Calculated properties

1. BaMnBr4 in I41/amd, tetragonal: r²SCAN+SOC MAE per unit volume -0.091 MJ/m³, anisotropy energy E_ani -0.13 meV per magnetic atom
2. AgAlTe2 (silver aluminum ditelluride) in I-42d, tetragonal: r²SCAN+rVV10 CBM effective mass 0.15 m_0
3. ordered Hf0.5Ti0.5AsTe in Imm2, orthorhombic: r2SCAN smallest arsenic–arsenic separation d_min 2.61 Å, minimum Ti–As interatomic distance 2.73 Å, minimum Hf–As interatomic distance 2.80 Å, minimum Ti–Te interatomic distance 2.86 Å
4. Ti2Rh5Pt in Pbam, orthorhombic: r2SCAN volume 14.1 Å³/atom
5. Li3HTe in Pm-3m: r2SCAN H 1s orbital occupancy per atom 1.6, H 1s-band center vs. VBM (occupied states) -3.23 eV, Te 5s orbital occupancy per atom 1.8, Te 5s-band center vs. VBM (occupied states) -10.38 eV, Te 5p orbital occupancy per atom 5.3, Te 5p-band center vs. VBM (occupied states) -1.84 eV
6. Sc2Se5O13 in P-1, triclinic: r²SCAN+rVV10 shifted to the HSE06 gap long-wavelength index of refraction 2.02, optical permittivity ε_opt 4.06, refractive index at a wavelength of 589 nm 2.06, zero-frequency electronic birefringence Δn(0) 0.098, birefringence at 589 nm 0.108, constringence 29
7. CsAsSe2 in Pbca, orthorhombic: r²SCAN+rVV10 volume 33.9 Å³/atom [experiment: volume = 34.04 Å³/atom (diffraction)]
8. Sr2AgZn4Sn3 in P-4m2, tetragonal: r2SCAN minimum Zn–Sn interatomic distance 2.65 Å, minimum Ag–Zn interatomic distance 2.71 Å, minimum Sr–Sn interatomic distance 3.44 Å
9. MgAg2Au8 in C2/m, monoclinic: r2SCAN density of states at the Fermi energy 0.25 per eV per atom
10. Fr2P2S6 in Immm, orthorhombic: r²SCAN+rVV10 conduction-band density-of-states effective mass 3.4 m_0, effective density of states in the conduction band at room temperature 1.6e+20 per cm³, splitting between the lowest and second-lowest conduction bands 0.67 eV, effective mass of holes 2.2 m_0, mdh* 4.4 m_0, valence band effective density of states Nv at room temperature 2.3e+20 per cm³
11. Sc4Sb3Te in Cmmm: r²SCAN+rVV10 minimum Sc–Sb interatomic distance 2.89 Å, minimum Sc–Te interatomic distance 2.96 Å
12. NaLiNpSe3 in P21/m, monoclinic: r²SCAN+rVV10 splitting between the top valence band and the next same-spin band 0.00 eV
13. Ba2NdAlO5 in P21, monoclinic: r2SCAN Al-site Vzz 0.76 ×10²¹ V/m², Al quadrupolar asymmetry parameter ηQ 0.81, abs(CQ) for Al 2.71 MHz, highest Al NQR frequency 0.740 MHz
14. CaScZrPt2 in I-4m2, tetragonal: r2SCAN abs(CQ) for Sc 17.2 MHz, highest Sc NQR frequency 3.68 MHz, Zr-site Vzz 6.11 ×10²¹ V/m², Zr quadrupolar asymmetry parameter ηQ 0.00, abs(CQ) for Zr 26.0 MHz, highest Zr NQR frequency 7.80 MHz
15. Na2AgPbCl8 in P-1, triclinic: r²SCAN+rVV10 CBM effective mass 29.00 m_0
16. SmMnB4 in Pbam, orthorhombic: r2SCAN density of states at the Fermi energy 0.26 per eV per atom